First-principles data

PET-OMat-S (machine-learned potential) run on β-LiPb (Pm-3m), (110) face, 7.6 Å slab finished: γ_surf = 0.4 J m⁻²
DFT (PBE) run on HfSn3Si2Ge2O16 (Pmm2) finished: E_f = -2.0 eV per atom
DFT (PBEsol) run on TiTaCo2Si2 (Pmn2_1), (100) face, 5.5 Å slab finished: work function φ = 4.6 eV
DFT (PBEsol) run on InS, sheet finished: ionization potential = 6.4 eV
DFT (PBEsol) run on In4BiP3 (I4mm) finished: E_f = 0.1 eV per atom
DFT (PBEsol) run on CuAlNBr (I2_12_12_1), neutral vacant Cu site, 32-atom supercell, +1.6% in-plane biaxial strain, (001)-oriented in the ordered crystal's frame (remark: doubtful: the moment doesn't fit the electron count, so bands are partly filled on this k-mesh) finished: net spin magnetic moment per cell = 0.558 Bohr magnetons, largest local magnetic moment (spin contribution) = 0.123 Bohr magnetons
revPBE run on tetragonal zirconium oxide sulfide (P4/nmm), neutral O self-interstitial, 24-atom simulation cell, with respect to the elemental phases (remark: doubtful: it includes the strain energy of another functional's geometry) finished: E_form = 0.4 eV
PET-MAD-S 1.6 (machine-learned potential) run on cubic strontium titanium oxide, Ag replacing Sr, 1 out of 8 finished: energy of substitution = 7.2 eV
DFT (PBE) run on low quartz (silicon dioxide) finished: volume = 13 Å³/atom [expt.: volume 12.58 Å³/atom (diffraction)]
DFT (PBEsol) run on Ga3PAsSb (Imm2), (010) face, 8.1 Å slab finished: mean nearest-neighbour (NN) spacing = 2.429 angstrom, height difference between the highest and lowest nuclei in the film = 6.765 angstrom, minimum interatomic distance = 2.324 angstrom
DFT (PBE) run on cubic Laves phase HfFe2, neutral Hf-on-Fe antisite, 24 atoms per supercell finished: N(E) within ~0.4 eV of EF = 0.837 states/eV per atom, spin polarisation of the electronic states near the Fermi level = -5.01 %, net spin magnetic moment per cell = 22.03 Bohr magnetons, largest local magnetic moment (spin contribution) = 1.878 Bohr magnetons
DFT (r2SCAN) run on TaWC (P3m1), (11-20) face, 7.7 Å slab finished: N(E) within ~0.2 eV of EF = 0.664 states/eV per atom
DFT (PBE) run on titania, (100) film, approximately 9 Å thick finished: calculated minimum vertical band gap = 2.397 eV
DFT (LDA) run on PbBr2 (Cmce), sheet, 2 layers finished: ionization potential = 7.1 eV
DFT (r2SCAN) run on TaVP2 (Imm2), (010) face, 8.2 Å slab finished: work function φ = 4.9 eV
DFT (r2SCAN) run on In2AlGa2As4Sb (Cm) finished: E_f = -0.4 eV per atom
DFT (r2SCAN) run on HgTe (F-43m), (110) surface, 4.6 Å film finished: ionization potential = 5.2 eV [expt.: HgTe (F-43m): ionisation energy 5.5 eV (photoelectric threshold)]
PBEsol+D3(BJ) run on Te (P3121) finished: calculated largest energy gap near the Fermi level = 0.260 eV, calculated gap between the highest occupied and lowest unoccupied levels = 0.260 eV [expt.: band gap 0.33 eV]
DFT (PBE) run on Ti2SiGe (C2/m), (010) surface, 5.5 Å film finished: work function φ = 4.1 eV
DFT (LDA) run on Tl4TiSnF12 (P-3m1), Pb substituting for Tl (site 2 of 2), 1 in 8 finished: calculated largest energy gap near the Fermi level = 2.624 eV, calculated gap between the highest occupied and lowest unoccupied levels = 0.077 eV
DFT (PBE) run on Nb4V2C3 (C2/m) finished: lowest zone-centre optic mode frequency (negative when imaginary) = 148.3 cm⁻¹
MS2 run on AlGaB4N6 (Pm), neutral F interstitial, 24-atom cell, from the pure elements (remark: doubtful: it includes the strain energy of another functional's geometry) finished: E_form = 3.1 eV
DFT (PBEsol) run on IrNiSi2 (Pmm2), (110) face, 4.5 Å slab finished: work function φ = 5.1 eV
DFT (LDA) run on zinc silicon nitride (P3m1), neutral vacant N site (next to 1 Si), 36 atoms per supercell finished: calculated largest energy gap near the Fermi level = 0.767 eV, calculated gap between the highest occupied and lowest unoccupied levels = 0.000 eV